First-principles data

[rev-vdW-DF2] Mg6GaSb [No. 187]: density of states within about 0.2 eV of the Fermi level = 0.401 states/eV per atom
[HSE06@PBE] SnSi9 [No. 82]: calculated band gap = 1.15 eV
[PBEsol0] CdZn3S4 [No. 156], uniaxial strain ε = +0.8% along [0001]: calculated smallest direct gap = 3.134 eV [experimental value: Cd0.25Zn0.75S (alloy, P63mc): band gap 3.2 eV (film, optical absorption)]
[LDA] BaGd [Pm-3m], +2% biaxial strain in the (001) plane, other dimensions held: mean distance to the nearest neighbour = 3.738 Å, shortest distance from Gd to its first shell of neighbours = 3.738 Å, longest distance from Gd to its first shell of neighbours = 3.738 Å
[r²SCAN] W2SSe3 [Pmn21], -2.25% biaxial strain in the (001) plane, other dimensions held: hole mass (harmonic mean over directions) = 0.844 m_e
[PBE] ZrTi3O8 [No. 115], uniaxial strain ε = +1.5% along [001]: energy relative to the unstrained cell = 0.959 meV/atom, uniaxial stress, positive in tension = 1.708 GPa
[PBE+D3(BJ)] 2H-WSe2 [P63/mmc], +1.5% biaxial strain in the (0001) plane: lattice constant a = 3.330 Å, lattice constant c = 12.72 Å, density = 9.295 g/cm³, mean distance to the nearest neighbour = 2.545 Å, shortest distance from Se to its first shell of neighbours = 2.545 Å, longest distance from Se to its first shell of neighbours = 2.545 Å [experimental value: unstrained WSe2 (2H, P63/mmc): density 9.4 g/cm³; unstrained WSe2 (P63/mmc): a = 3.277, c = 12.947 Å (X-ray diffraction)]
[r²SCAN] SrBiO3 [P21/c], +4.5% biaxial strain in the (001) plane, other dimensions held: mean distance to the nearest neighbour = 2.283 Å, shortest distance from Bi to its first shell of neighbours = 2.147 Å, longest distance from Bi to its first shell of neighbours = 2.431 Å
[PBE] CuAu-ordered CuInTe2 [P-4m2] (remark: without LO-TO splitting): highest zone-center phonon = 169 cm-1
[PBEsol] CoPd2Si6 [No. 164]: density = 5.578 g/cm³, mean distance to the nearest neighbour = 2.360 Å, lattice constant a = 3.893 Å, lattice constant c = 9.986 Å, mean distance from the Pd site to its 8 nearest neighbours = 2.471 Å
[PET-OMAD-S (machine-learned potential)] YGa2AlN4 [No. 6], (001) plane strained biaxially by -1.6%: volume = 12.3 Å³/atom
[rev-vdW-DF2] Al2NP [No. 164] (remark: without LO-TO splitting): highest zone-center phonon = 490 cm-1
[LDA] Zr2VRu3Si3 [Amm2] (remark: doubtful: it includes the strain energy of another functional's geometry): formation energy = -0.81 eV/atom
[PET-OMat-S (machine-learned potential)] CdHgSeTe [No. 156]: elastic constant C44 = 12.03 GPa, Poisson's ratio (Hill average) = 0.334, longitudinal speed of sound in a polycrystal = 2.933 km/s, transverse speed of sound in a polycrystal = 1.465 km/s, elastic Debye temperature = 151.9 K
[r²SCAN] RbCu4Te3 [No. 123], (001) plane strained biaxially by +3%: strain normal to the (001) plane = -4.178 %
[PBE0@PBE] Y3Ga2AlN6 [Cm]: calculated smallest direct gap = 3.731 eV
[PBE] InSc2F9 [No. 65]: calculated band gap = 5.19 eV
[WC] SnGeO4 [No. 13], (001) plane strained biaxially by -2%: electron effective mass = 0.17 m_e
[r²SCAN] zinc-blende HfC (remark: doubtful: it includes the strain energy of another functional's geometry): energy relative to the P63mc structure = 94.68 meV/atom
[PBE] SrTiO3 [No. 221], keeping the SrSnO3 lattice (remark: doubtful): hole mass (harmonic mean over directions) = 1.264 m_e
[MEAM (force field)] CoFe [No. 74], relaxed from Imma: volume = 11.6 Å³/atom [experimental value: CoFe (Pm-3m): volume 11.66 Å³/atom (diffraction)]
[MACE-MPA-0 (machine-learned potential)] LiNbO3 [No. 99]: formation energy = -2.59 eV/atom [experimental value: LiNbO3 (R3c): formation enthalpy -1338 kJ/mol]
[LDA] Sc2SeTe2 [No. 166] (remark: doubtful): density of states within about 0.2 eV of the Fermi level = 0.141 states/eV per atom
[PBEsol] HfZrSi2O8 [No. 82], uniaxial strain ε = -2% along [001]: mean transverse strain = 0.506 %
[PBE] Y2Mn5Co12 [R-3m]: lattice constant a = 8.255 Å, lattice constant c = 12.07 Å
[rev-vdW-DF2] litharge (PbO): lowest optical phonon at the zone centre (negative if imaginary) = 81.72 cm⁻¹
[LAK] Cs2CdSeSO6 [R3m]: calculated band gap = 4.02 eV
[MACE-MPA-0 (machine-learned potential)] Mo3FeN4 [No. 10], uniaxial strain ε = -3% along [010]: energy relative to the unstrained cell = 13.45 meV/atom, uniaxial stress, positive in tension = -15.64 GPa
[PET-OMat-S (machine-learned potential)] LaCuCoGe2 [I-4m2]: formation energy = -0.52 eV/atom
[PBEsol] In3Ga2P4As [No. 44]: volume = 23.7 Å³/atom
[MACE-MPA-0 (machine-learned potential)] ZrSi4C4Sn [No. 44]: formation energy = 0.02 eV/atom
[r²SCAN] Ag2In [No. 8], (001) plane strained biaxially by -1.2%: volume = 18.9 Å³/atom